Calculated properties

| formula | symmetry | case | functional | remark | result | measured |
|---|---|---|---|---|---|---|
| c-BN | - | In atom occupying a B lattice site (InB), site fraction 1/27 | DFT-r2SCAN | - | lattice constant a 3.676 Å; mean distance from the doped site to its 4 nearest neighbours 1.910 Å; change in volume per atom 5.306 % | - |
| Ge2Si2C | Cm | - | DFT-r2SCAN | - | lattice constant a 12.07 Å; lattice constant b 3.619 Å; lattice constant c 8.838 Å | - |
| VAlO3 | P2_1/m | - | DFT-HSE06 | not the ground state | lattice constant a 5.020 Å; lattice constant b 3.123 Å; lattice constant c 7.115 Å; density 3.869 g/cm³; mean distance to the nearest neighbour 1.851 Å; β of the conventional cell 104.3 ° | - |
| kutnahorite (CaMnC2O6) | - | - | DFT-r2SCAN | - | lattice constant a 4.895 Å; lattice constant c 16.23 Å | a = 4.873, c = 16.349 Å (kutnahorite (dolomite type)) |
| SrPt3Si2 | P6_3/mmc | Au atom occupying a Pt lattice site (AuPt) (7-fold site), site fraction 1/18 | DFT-r2SCAN | - | lattice constant a 4.197 Å; lattice constant c 14.65 Å; mean distance from the doped site to its 7 nearest neighbours 2.702 Å; change in volume per atom 0.468 % | - |
| Cs6Fe2O5 | Cm | - | DFT-r2SCAN | - | lattice constant a 7.482 Å; lattice constant b 12.27 Å; lattice constant c 7.353 Å | - |
| Ga5AlN2As4 | Cm | Te substituting for As (site 4 of 4), 1 in 12 | DFT-r2SCAN | - | lattice constant a 16.11 Å; lattice constant b 3.779 Å; lattice constant c 7.598 Å; mean distance from the doped site to its 4 nearest neighbours 2.630 Å; change in volume per atom 2.221 % | - |
| Zr5Ga2Sb | Fmmm | Ge atom occupying a Sb lattice site (GeSb), site fraction 1/4 | DFT-r2SCAN | - | lattice constant a 10.24 Å; lattice constant b 10.25 Å; lattice constant c 12.58 Å; mean distance from the doped site to its 10 nearest neighbours 2.973 Å; change in volume per atom -0.986 % | - |
| Hf3Ge2 | P4/mbm | Ru atom occupying a Ge lattice site (RuGe), site fraction 1/12 | DFT-r2SCAN | - | lattice constant a 7.109 Å; lattice constant c 3.724 Å; mean distance from the doped site to its 9 nearest neighbours 2.758 Å; change in volume per atom 0.352 % | - |
| Ag2CdSiSe2Te2 | C2 | Zn atom occupying an Ag lattice site (ZnAg), 25% Zn doping | DFT-r2SCAN | - | lattice constant a 13.31 Å; lattice constant b 6.202 Å; lattice constant c 6.171 Å; mean distance from the doped site to its 4 nearest neighbours 2.589 Å; change in volume per atom 0.070 % | - |
| Ag9Cu3Sn4 | Pm | Ge atom occupying a Sn lattice site (GeSn) (site 4 of 4), site fraction 1/8 | DFT-r2SCAN | - | lattice constant a 5.916 Å; lattice constant b 4.668 Å; lattice constant c 10.15 Å; mean distance from the doped site to its 12 nearest neighbours 2.932 Å; change in volume per atom -0.974 % | - |
| alpha-AgGaO2 | R-3m | W substituting for Ga, 1 in 7 | DFT-r2SCAN | - | lattice constant a 3.019 Å; lattice constant c 18.90 Å; mean distance from the doped site to its 6 nearest neighbours 2.054 Å; change in volume per atom 3.360 % | - |
| TiNbCo6 | P-6m2 | - | DFT-PBEsol | - | lattice constant a 5.063 Å; lattice constant c 4.071 Å | - |
| Zn2Si2P3As | C2 | S atom occupying an As lattice site (SAs), site fraction 1/4 | DFT-r2SCAN | - | lattice constant a 11.81 Å; lattice constant b 5.398 Å; lattice constant c 5.447 Å; mean distance from the doped site to its 4 nearest neighbours 2.420 Å; change in volume per atom -0.771 % | - |
| anosovite-type Ta3N5 | - | - | DFT-r2SCAN | - | lattice constant a 3.873 Å; lattice constant b 10.26 Å; lattice constant c 10.30 Å | a = 3.886, b = 10.212, c = 10.262 Å (diffraction, on the paper's own axes) |
| PuSi | Pnma | - | DFT-PBEsol | - | lattice constant a 7.812 Å; lattice constant b 3.810 Å; lattice constant c 5.622 Å | a = 7.933, b = 3.847, c = 5.727 Å (diffraction, on the paper's own axes) |